Simulation summary

| crystal | symmetry | case | theory | remark | result | expt. |
|---|---|---|---|---|---|---|
| Ta5MoN6 | P-6 | - | DFT-HSE06 | doubtful | density of states N(E) averaged over approximately EF ± 0.4 eV 0.217 states/eV per atom | - |
| MnGa4 | Im-3m | pressure: 2 GPa | LDA+SOC | - | density of states N(E) averaged over approximately EF ± 0.4 eV 0.514 states/eV per atom; largest on-site spin moment 0.834 μB; max. abs. orbital moment on a single atom 0.003 μB | MnGa4 (Im-3m): ordered moment 0.8 μB (for Mn, at 1.5 K, by neutron powder diffraction, on a polycrystal) |